Computed values

Formula  Symmetry  Functional  Volume [Å³/atom]  experimental value
Ga6Ru5Mn  #71  r2SCAN  13.6  -
Sr2Ir5Ge4  Fmmm  r2SCAN  19.1  -
C10H18Cu2N4O10  #2  r2SCAN+rVV10  8.8  volume 9.18 Å³/atom (120 K, diffraction)
NiFe3  #123  r2SCAN  11.6  -
NiRh2Ga3  P4/mmm  r2SCAN  13.0  -
Fe5Ta3B2  #127  r2SCAN  11.3  -
CrNi5P  P4/mmm  r2SCAN  11.3  -
PrAg2Ge2  I4/mmm  r2SCAN  20.5  -
Ca3Na6P4S16  #160  r2SCAN  22.0  -
NpLi2KBr6  #146  r2SCAN+U  30.5  -
Ni5Ti3  #123  r2SCAN  12.5  -
BiCd2ZrO6  R3  r2SCAN  13.8  -
Co4CaSi6  #121  r2SCAN  13.6  -
Tc2Nd5O12  #12  r2SCAN  14.5  -
PtNiMg2  #139  r2SCAN  14.6  -
Ba4Te2SeS  P2/m  r2SCAN+rVV10  38.5  -
Pd6Y5Ca  #71  r2SCAN  21.5  -
Pd5Sb2Te2  C2/m  r2SCAN  21.5  -
Ir2NdB2  #70  r2SCAN  15.0  -
Al4AuSr2Si3  #115  r2SCAN  20.7  -
Tl2BaSe2O6  #166  r2SCAN+rVV10  27.0  -
InCe2S5  #55  r2SCAN  21.8  -
C12H16ClN  P21  r2SCAN+rVV10  9.9  -
NiLa3  #11  r2SCAN  31.0  -
Er2SrSe4  #62  r2SCAN+rVV10  26.8  -
Pu2InNaCl8  #10  r2SCAN+U  31.7  -
Li4Cr3Sn2V3O16  P1  r2SCAN+U  10.2  -
Rb3Y3SnS8  R-3m  r2SCAN+rVV10  28.1  -
Chevrel-phase Mo6SrSe8  -  r2SCAN  21.8  -
ScMnZnS4  #74  r2SCAN  19.5  -
In3AgMg4  #123  r2SCAN  21.6  -
Hf2ZnCaN4  #63  r2SCAN  12.5  -